SnGeTe2 (R-3m), -0.8% biaxial strain in the (0001) plane / r²SCAN / volume: 29.1 Å³/atom
hexagonal WMo3N4 (P6_3mc, No. 186), at 7.5 gigapascals / r²SCAN / change in volume: -1.999 %
tetragonal ruthenia (RuO2) (P4_2/mnm, No. 136), -2.4% (001) biaxial strain / r²SCAN / volume: 10.1 Å³/atom; vs experiment: unstrained RuO2 (P42/mnm): volume 10.46 Å³/atom (diffraction)
monoclinic BaHfGe2Cl (Cc, No. 9), uniaxially strained by +2.4% along [100] / PET-MAD-S 1.6 (machine-learned potential) / volume: 26.1 Å³/atom
MgCd3Zn2O6 (P3m1) / PBE / lattice constant a: 3.444 Å / lattice constant c: 16.94 Å / density: 5.613 g/cm³ / mean distance to the nearest neighbour: 2.057 Å
trigonal TiSiC2 (P3m1, No. 156), in the HfSiC2 lattice / r2SCAN0 / computed smallest direct gap: 3.144 eV
orthorhombic B2NSb (Cmm2, No. 35) / LDA / density of states within about 0.2 eV of the Fermi level: 0.243 states/eV per atom / mean Fermi velocity: 5.934 10⁵ m/s
cubic stannic sulfide (SnS2) (Fd-3m, No. 227) / MACE-MPA-0+D3(BJ) (machine-learned potential) / energy of formation: -0.56 eV/atom; vs experiment: SnS2 (P-3m1): formation enthalpy -153.6 kJ/mol, or -0.5307 eV/atom (298 K)
CuZn5O6 (P3m1) / PBE / volume: 12.2 Å³/atom
LaRu2As2 (I4/mmm) / PBE / volume: 19.2 Å³/atom
β-NiZn (Pm-3m, No. 221) / SCAN (remark: doubtful: the average over energy may be far from the value at the Fermi level itself, and can even change the other way) / density of states within about 0.4 eV of the Fermi level: 0.485 states/eV per atom
ZrGeO4 (Pmn21), on the lattice of TiGeO4 / PBEsol / mean distance to the nearest neighbour: 1.894 Å / mean distance from the Zr site to its 6 nearest neighbours: 2.016 Å
monoclinic MgZnO2 (Cm, No. 8), at 4 gigapascals / PBEsol / computed band gap: 1.94 eV; vs experiment: Mg0.5Zn0.5O (alloy): band gap 4.5 eV (film, metastable solid solution)
rhombohedral Pb3Si5 (R3m, No. 160) / PET-OMAD-S (machine-learned potential) / shear modulus (Hill average): 25.25 GPa / Young's modulus (Hill average): 65.44 GPa / elastic constant C11: 92.06 GPa / elastic constant C12: 37.05 GPa / elastic constant C13: 29.79 GPa / elastic constant C33: 103.0 GPa
cubic NiPt2 (Fm-3m, No. 225) / HSE06 / net moment: 0.77 μB/atom
tetragonal TiMoAl2 (P4/mmm, No. 123) / PBE / energy of formation: -0.22 eV/atom